First-principles data

| Formula | Space group | Method | Result | lab value |
|---|---|---|---|---|
| CaLaSi2 | #63 | PBEsol | elastic Debye temperature 369.1 K | - |
| CdZn2STe2 | #119 | PBEsol | elastic Debye temperature 216.2 K | - |
| Ta4Pt4Si3Ge | #6 | SevenNet-0 (machine-learned potential) | elastic Debye temperature 106.9 K | - |
| ScNi3PtAu | #160 | MACE-MPA-0 (machine-learned potential) | elastic Debye temperature 334.8 K | - |
| Ba3AuAg3 | C2/m | PBEsol | elastic Debye temperature 145.5 K | - |
| IrRh4Cu2 | #44 | PET-OMAD-S (machine-learned potential) | elastic Debye temperature 422.1 K | - |
| LaCu2Si2 | #69 | HSE06 | elastic Debye temperature 445.9 K | LaCu2Si2 (I4/mmm): Debye temperature 410 K (polycrystal, calorimetric, low-temperature specific heat by thermal relaxation) |
| RuP | C2/m | r2SCAN | elastic Debye temperature 352.6 K | - |
| In4GaAs2N3 | C2/m | PET-MAD-S 1.6 (machine-learned potential) | elastic Debye temperature 312.0 K | - |
| BaSrZrTiO6 | F-43m | rigid-ion Morse (force field) | elastic Debye temperature 556.8 K | - |
| TiNi5 | #65 | PBEsol | elastic Debye temperature 493.4 K | - |
| LaCuRuGe2 | #22 | PBEsol | elastic Debye temperature 286.9 K | - |
| K2TlInAu4I8 | #16 | PET-MAD-S 1.6 (machine-learned potential) | elastic Debye temperature 73.67 K | - |
| Ca5Ir3S12 | P-62m | PBEsol | elastic Debye temperature 257.6 K | - |
| Pt2GeSn | Pmmn | PBEsol | elastic Debye temperature 245.8 K | - |
| Al2SbP | P-4m2 | optB88-vdW | elastic Debye temperature 370.4 K | - |
| ZnSbTe2Cl | #12 | PBEsol | elastic Debye temperature 168.2 K; hole mass (harmonic mean over directions) 0.295 m_e | - |
| Ta2Pd18InGa3 | I4/mmm | MACE-MPA-0 (machine-learned potential) | elastic Debye temperature 321.7 K | - |
| TiRhSi | #62 | PBEsol | elastic Debye temperature 514.3 K | - |
| Sn2HgBi2 | #2 | PBEsol | elastic Debye temperature 138.0 K | - |
| MgAu8Ga2 | #12 | PBEsol | elastic Debye temperature 170.4 K | - |
| Sc4TlIn3Se8 | #166 | PBEsol | elastic Debye temperature 252.9 K | - |
| Y3Zn2Ga | C2/m | r2SCAN | elastic Debye temperature 308.9 K | - |
| Na2HOBr | #11 | PBEsol | elastic Debye temperature 264.8 K | - |
| Pt2Cu13 | #2 | PBEsol | elastic Debye temperature 330.1 K | - |
| Pt12CoNi2 | #87 | SevenNet-l3i5 (machine-learned potential) | elastic Debye temperature 263.8 K | - |
| Ga3AlP3As | Pm | PET-OMAD-S (machine-learned potential) | elastic Debye temperature 383.8 K | - |
| Ga4BiSb3S8 | #166 | PET-OMat-S (machine-learned potential) | elastic Debye temperature 239.0 K | - |
| Hf2TaRu | #123 | PBEsol | elastic Debye temperature 292.8 K | - |
| Ni3Ag5 | Cmmm | EAM (force field) | elastic Debye temperature 269.2 K | - |
| LaPd | P21/m | r2SCAN | elastic Debye temperature 172.8 K | - |
| Y6AsPSb4 | #65 | CHGNet 0.3.0 (machine-learned potential) | elastic Debye temperature 146.3 K | - |